DFT results

1. TiCrC2 (P4/mmm): PBEsol (remark: doubtful) lowest optical phonon frequency at Γ (imaginary shown as negative) 243.1 cm^-1
2. trigonal Al2 Nb1 Ru3 (P-3m1): LDA (remark: doubtful: it includes the strain energy of another functional's geometry) E_f -0.6 eV atom⁻¹
3. cubic Ag6 Cl8 Mg1 (Fm-3m), (110)-plane biaxial strain: +1.6%: PET-OMAD-S (machine-learned potential) mean atomic volume 22 Å³/atom
4. tetragonal N3 Sc2 Y1 (I4/mmm): PBEsol mean atomic volume 12 Å³/atom
5. trigonal Ga1 Ge2 Sb1 Te5 (P3m1), ε_biax = +1.6% in the (0001) plane, all other strains zero: PBE density of electronic states g(E) within roughly 0.2 eV on either side of the Fermi level 0.259 states/eV per atom
6. tetragonal Hf1 O8 Ti1 Zr2 (I-42m), +1.6% uniaxial strain parallel to [001]: HSE06 calculated minimum direct energy gap 5.267 eV
7. Ag (Fm-3m): PBEsol density of electronic states g(E) within roughly 0.2 eV on either side of the Fermi level 0.263 states/eV per atom, mean Fermi velocity ⟨vF⟩ 14.18 10⁵ m/s, isotropic shear modulus μ (Hill approximation) 35.07 GPa, isotropic Young's modulus in the Voigt–Reuss–Hill (VRH) scheme 95.77 GPa, C12 106.1 GPa, C44 53.44 GPa; vs measured: shear modulus = 29 GPa (fcc), Young's modulus = 79 GPa (fcc), C12 = 89.7 GPa (fcc, single crystal, 298 K), C44 = 46.1 GPa
8. Si2CGe (P-4m2): PBE+D3(BJ) lowest optical phonon frequency at Γ (imaginary shown as negative) 142.3 cm^-1
9. cubic perovskite barium titanate, +1.5% uniaxial strain parallel to [111]: LDA mean atomic volume 12 Å³/atom; vs measured: unstrained BaTiO3 (Pm-3m): volume = 12.86 Å³/atom (diffraction)
10. orthorhombic Cd3 Mg4 O7 (Imm2), uniaxially strained by +1% along [010], zero transverse strain: mBJ calculated bandgap energy 2.9 eV
11. tetragonal Au2 Sc1 (I4/mmm): r2SCAN density of electronic states g(E) within roughly 0.2 eV on either side of the Fermi level 0.344 states/eV per atom, mean Fermi velocity ⟨vF⟩ 6.013 10⁵ m/s
12. tetragonal Al1 Bi1 O6 Ti2 (P4/mmm), under an applied pressure of 7.5 GPa: BLYP density of electronic states g(E) within roughly 0.2 eV on either side of the Fermi level 0.094 states/eV per atom
13. hexagonal Ge1 Mn1 Pd1 (P-62m): PBE net magnetic moment μ 1.1 μB/atom; vs measured: saturation moment per atom = 1.167 μB (powder, 6 K, saturation magnetization)
14. tetragonal Cs1 I6 Pb2 Rb1 (P4/mmm): PBEsol mean atomic volume 49 Å³/atom
15. trigonal Ca3 Se1 Si1 (P3m1): LAK (remark: doubtful: it includes the strain energy of another functional's geometry) E_f -0.9 eV atom⁻¹
16. niobium: RPBE mean atomic volume 18 Å³/atom; vs measured: volume = 18.56 Å³/atom (diffraction)
17. orthorhombic As1 In1 P1 Tl1 (Pmm2): PBEsol+D3 E_f 0.0 eV atom⁻¹
18. monoclinic Al1 Mo2 W1 (P2/m), (100)-plane biaxial strain: -1.6%: PBEsol mean atomic volume 15 Å³/atom
19. Ba4BiAs (Cmcm), +0.75% biaxial strain in the (100) plane: PBE d_max from Ba to its first coordination shell 4.397 angstrom, lattice strain perpendicular to the (100) planes -0.382 %
20. orthorhombic ruthenium diselenide (Pnnm), -2.4% uniaxial strain parallel to [010]: GW (G0W0@PBE) calculated bandgap energy 0.7 eV; vs measured: unstrained RuSe2 (pyrite, Pa-3): optical gap = 1.0 eV (polycrystal)
21. tin monoxide, 2D sheet: LDA calculated bandgap energy 3.0 eV
22. rhombohedral Ag1 Bi1 O2 (R-3m): HSEsol calculated minimum direct energy gap 3.033 eV
23. matlockite-type BaFCl (P4/nmm): r2SCAN (remark: doubtful) c-axis lattice parameter 7.229 angstrom; vs measured: a = 4.394, c = 7.225 Å (diffraction)
24. alpha-aluminum sulfide (P61), (0001)-plane biaxial strain: -1%: RPBE+D3 calculated bandgap energy 3.2 eV; vs measured: unstrained Al2S3 (α, P61): band gap = 4.1 eV (300 K)